Simulation summary

When PNO2F6 [C2/m] is calculated with LDA, the average volume per atom is 11 Å^3/atom.

When yttrium gallium antimonide (Y2GaSb4) [P-4m2] is calculated with PBEsol, the average volume per atom is 26 Å^3/atom.

When intermetallic Ni3Cu [R-3m] is calculated with EAM (force field), the average volume per atom is 11 Å^3/atom.

When yttrium gallium aluminum nitride (Y3GaAl2N6) [P3m1] is calculated with HSE06, the average volume per atom is 14 Å^3/atom.

When Cu2Cs2Cl2IBr [Amm2] (+1.5% uniaxial strain along [001]) is calculated with HSE06, the average volume per atom is 33 Å^3/atom.

We ran PET-OMat-S (machine-learned potential) on intermetallic RuCo5 [P-62m] and found that its average volume per atom is 11 Å^3/atom.

We ran PBEsol on RhLiAgNaH6 [P3m1] and found that its average volume per atom is 11 Å^3/atom.

We ran r2SCAN+SOC on intermetallic Ag2Ru5 [I4/mmm] and found that its average volume per atom is 15 Å^3/atom.

When Li3Zn [Fm-3m] is calculated with r2SCAN+D3(BJ)-ATM, the average volume per atom is 16 Å^3/atom.

When bct Si [I4/mmm] (at 4 GPa) is calculated with SevenNet-0 (machine-learned potential), the average volume per atom is 20 Å^3/atom. Measurements on Si (Fd-3m) at ambient pressure find a volume of 20.02 Å³/atom (diffraction).

When Mg2SiO4 [Cmc21] (+1.2% biaxial strain in the (001) plane) is calculated with PBEsol, the average volume per atom is 9 Å^3/atom. In experiments on unstrained Mg2SiO4 (Pnma), the volume is 10.37 Å³/atom (diffraction).

When gallium aluminum antimonide (GaAl3Sb4) [Amm2] is calculated with PBEsol, the average volume per atom is 29 Å^3/atom.

We ran N12 on cubic Heusler GaNi2Mn and found that its average volume per atom is 12 Å^3/atom.

When Hf6Se5S [P-62m] is calculated with PBEsol, the average volume per atom is 18 Å^3/atom.

We ran HSE06+D3(BJ) on HfZrS3Te [Cm] (-0.75% biaxial strain in the (100) plane) and found that its average volume per atom is 23 Å^3/atom.

When Sb2SeTe2 [C2/m] is calculated with optB88-vdW, the average volume per atom is 33 Å^3/atom. Experimentally, Sb2SeTe2 (R-3m) has a volume of 30.32 Å³/atom (302 K, diffraction).

We ran PBEsol on CaMg2P2 [P-3m1] and found that its average volume per atom is 21 Å^3/atom.

When BaMgIn3 [I-4m2] is calculated with r2SCAN, the average volume per atom is 30 Å^3/atom.

When intermetallic KRbMg2Bi2 [P4mm] is calculated with r2SCAN, the average volume per atom is 35 Å^3/atom.

When rocksaline MoMgN2 (-1% uniaxial strain along [0001]) is calculated with PET-OMAD-S (machine-learned potential), the average volume per atom is 9 Å^3/atom. Measurements on unstrained MoMgN2 (P63/mmc) find a volume of 9.68 Å³/atom (298 K, diffraction).

When Mg2Zr2Ga [I4/mmm] is calculated with MACE-MPA-0 (machine-learned potential), the average volume per atom is 21 Å^3/atom.

When RuB [P-6m2] (+2% biaxial strain in the (10-10) plane) is calculated with optB88-vdW, the average volume per atom is 11 Å^3/atom.

When In2AsSb [P4/nmm] is calculated with rMS-RPBEl, the average volume per atom is 27 Å^3/atom.

We ran PET-OMat-S (machine-learned potential) on intermetallic LiTiRhPb [F-43m] (-0.5% uniaxial strain along [001]) and found that its average volume per atom is 16 Å^3/atom.